DFT results

| formula | symmetry | case | experimental value | method | calculated E_gap [eV] |
|---|---|---|---|---|---|
| tetragonal lead hafnium ruthenium oxide (Pb2HfRuO6) | I4mm | - | - | PBEsol | 0.00 |
| cubic LaBaAlTiO6 | F-43m | on the lattice of LaPbAlTiO6 | - | B3LYP | 4.76 |
| Li2Mg2NP | R3m | - | - | LDA | 0.60 |
| tetragonal potassium yttrium hafnium oxide (KYHf2O6) | P4/mmm | - | - | HSE06@PBE | 4.89 |
| tetragonal tin silicide (SnSi2) | I-4m2 | - | - | HSE06 | 0.90 |
| trigonal calcium zinc phosphide (CaZn2P2) | P-3m1 | -1% uniaxial strain along [0001] | - | HSE06@PBE | 1.52 |
| orthorhombic ordered GaP0.25As0.75 | Amm2 | +3.6% uniaxial strain along [100] | GaP0.25As0.75 (alloy, F-43m): band gap = 1.72 eV (film, photoluminescence) | HSE06@PBE | 0.81 |
| tetragonal hafnium tin oxide (Hf3SnO8) | P-4m2 | - | - | PBE | 2.48 |
| hexagonal La2O3 | P-3m1 | -1.5% biaxial strain in the (11-20) plane | unstrained La2O3 (P-3m1): band gap = 5.4 eV | HSE06 | 5.27 |
| orthorhombic intermetallic MnFe2Pd2Ni7 | Pmm2 | -0.8% uniaxial strain along [010] | - | TPSS | 0.00 |
| monoclinic intermetallic Li2Pt7Pd7 | Cm | -0.8% biaxial strain in the (010) plane | - | AM05 | 0.00 |
| NbSe2 | I41/a | - | NbSe2 (P63/mmc): band gap = 0 eV (a metal, no gap) | PBEsol | 0.00 |
| hexagonal titanium nickel silicide (TiNiSi) | P-62m | - | - | RPBE | 0.00 |
| NiPdRh4S8 | F-43m | +1.2% biaxial strain in the (001) plane | - | PBE | 0.00 |
| wurtzite cadmium selenide | P6_3mc | - | band gap = 1.74 eV (hexagonal) | PBE | 0.67 |
| LuScTa2O8 | P2 | -0.8% biaxial strain in the (001) plane | - | PBE | 4.12 |